At the DFT (LDA) level, Ga2Se2Te [R3m] shows an atomic volume of 22.4 Å^3/atom. Experimentally, Ga2Se2Te (I41md) has a volume of 28.26 Å³/atom (diffraction).
At the DFT (PBEsol) level, Pb₄ZnSe₅ [I-4m2] shows an atomic volume of 34.6 Å^3/atom.
At the DFT (PBE) level, Ni12Ga3Sn [P4/mmm] shows an atomic volume of 11.8 Å^3/atom.
According to PW91, Tl₂ClBr [R-3m] has a theoretical Eg of 2.05 eV.
According to rev-vdW-DF2, Ge₄SSeTe₂ [Cm] has an atomic volume of 25.2 Å^3/atom.
At the DFT (PBEsol) level, AlNiCoRu [F-43m] shows a unit-cell parameter a of 5.745 Å, a mass density of 8.608 g/cm3 and a ⟨dNN⟩ of 2.487 Å.
According to PBE+D3(BJ), BiSbSTe2 [R3m] has a unit-cell parameter a of 4.194 Å, a c-axis lattice parameter of 29.14 Å, a mass density of 6.937 g/cm3 and a ⟨dNN⟩ of 2.964 Å.
At the PBE+U level, Fe₃Rb₂Cs₂O₅ [P-1] shows a theoretical Eg sampled on the k-grid (possibly larger than the full-zone gap, set to 0 when less than 0.1 eV) of 1.08 eV.
According to DFT (PBEsol), a freestanding sheet of HgSnSeTe (biaxial in-plane strain ε = +1.5%) (remark: doubtful) has an ionisation energy of 4.89 eV.
At the PBE+D3(BJ) level, Ag₂Mg₃S₄ [P-43m] shows a bulk modulus B0 of 54 GPa.
At the DFT (r2SCAN) level, AlIn₃Sc₂N₆ [Fmmm] (+1.5% shear, axes [010] and [001]) shows a theoretical Eg^dir of 1.706 eV.
According to MACE-MPA-0 (machine-learned potential), ScMg₄Ca [P-6m2] has an atomic volume of 25.9 Å^3/atom.